compound	symmetry	system	theory	result	experimental value
ordered Mg0.8Zn0.2Se	R3m, rhombohedral	(11-23) surface plane	r²SCAN+rVV10	surface energy σ 0.73 J/m2	-
YPd15Sn4	P4/mmm	-	r2SCAN	calculated electronic band gap 0.00 eV	-
CuGaZr4	I422, tetragonal	-	r2SCAN	bulk modulus K 113 GPa	-
Ag2S3Si	P21/c, monoclinic	(11-2) surface plane	r2SCAN	surface energy σ 0.33 J/m2	-
B2Co2Ta	I4/mmm, tetragonal	(110) surface plane, no spin	r2SCAN	E_vac − EF 4.33 eV	-
NiAs-type ScTe	-	-	r2SCAN	magnetic moment 0.00 μB/atom	-
MnS6Ti2	P-3m1, trigonal	-	HSE06	calculated electronic band gap 0.64 eV	-
B1 FNa	-	-	diffusion Monte Carlo on cohesion (with LDA's fixed nodes, against r²SCAN+rVV10)	DMC correction to the cohesive energy 0.00 eV atom⁻¹	-
YCoNi	Imma	(013) surface	r2SCAN	surface energy σ 1.57 J/m2	-
cubic As2Ni	-	(210) surface plane, no spin	r2SCAN	E_vac − EF 4.96 eV	-
CClLa2	R-3m, rhombohedral	-	r2SCAN	atomic volume 23.7 Å3/atom	volume = 23.54 Å³/atom (diffraction)
CsMo6Te7	R-3, rhombohedral	-	r2SCAN	shear modulus μ 10 GPa; Young's modulus E 26 GPa	-